First-principles data

crystal, space group, system, theory, remark, result, lab value
Na₃TeF, Pm-3m, +1.5% biaxial strain parallel to (001), LDA, -, calculated minimum direct band gap 2.379 eV, -
PtAg, R-3m, +1% biaxial strain in the (0001) plane, EAM (force field), -, energy difference ΔE with respect to the unstrained lattice 2.800 meV atom⁻¹; direction-averaged in-plane stress σ_ip (positive for tension) 2.768 GPa, -
In4AlGa5As8Bi2, C2, +0.75% shear strain between [010] and [100], r2SCAN, -, energy difference ΔE with respect to the unstrained lattice 0.191 meV atom⁻¹; shear stress 0.308 GPa, -
HgZn₃S₂Se₂, R3m, -, MACE-MPA-0 (machine-learned potential), -, V/N 23.4 Å³/atom, -
SrCaS₂O₈, R-3, -, r2SCAN, -, bulk elastic modulus 60 GPa, -
CaFeBi₂O₆, R3, -, PET-OMat-S (machine-learned potential), -, C44 54.03 GPa; Poisson's ratio (Voigt–Reuss–Hill average) 0.307; polycrystalline longitudinal sound velocity 4.923 km/s; transverse acoustic velocity v_T in polycrystalline form 2.596 km/s; Debye temperature Θ_D from the average sound velocity 355.1 K, -
Cu2CdGeSe2Te2, P1, P1 order with 50% unlike pairs, PBEsol, -, V/N 25.5 Å³/atom, -
C₁₈H₁₂Br₄, P-1, +1.2% biaxial strain parallel to (001), HSE06+D3, -, maximum first-shell H–neighbour separation r_max 1.087 Å, -
Mg₂SnZn₂Te₅, I-4m2, -, r2SCAN, -, V/N 33.7 Å³/atom, -
nickeline (NiAs), P63/mmc, +1.5% biaxial strain in the (10-10) plane, PBEsol, -, V/N 14.1 Å³/atom, unstrained NiAs (P63/mmc): volume 14.07 Å³/atom (diffraction)
Cd₃ZnSTe₃, R3m, -, PBEsol, doubtful: the gap is so narrow that the bands may be inverted, directionally averaged hole effective mass (harmonic mean) 0.125 m₀, -
BaMg₃Ge₈O₂₀, Pm, -, r2SCAN, doubtful: two programs disagree under PBEsol, directionally averaged hole effective mass (harmonic mean) 2.613 m₀, -
Na2SrCaMg2Si2N6, C2, -, r2SCAN, -, calculated bandgap 3.07 eV, -
V₃NbCo₂, P4/mmm, -, LDA, -, calculated bandgap 0.00 eV, -
LuGe₃, Cmcm, -, r2SCAN, -, D(E) averaged from about 0.2 eV below to about 0.2 eV above E_F 0.290 states/eV per atom; shear modulus (VRH average) 61.60 GPa; Young's modulus (Voigt–Reuss–Hill average) 148.4 GPa; Poisson's ratio (Voigt–Reuss–Hill average) 0.204; polycrystalline longitudinal sound velocity 4.463 km/s; transverse acoustic velocity v_T in polycrystalline form 2.721 km/s, -
Ca3Ga3Si2SbO14, P321, -, HSE06, doubtful, directionally averaged hole effective mass (harmonic mean) 4.140 m₀, -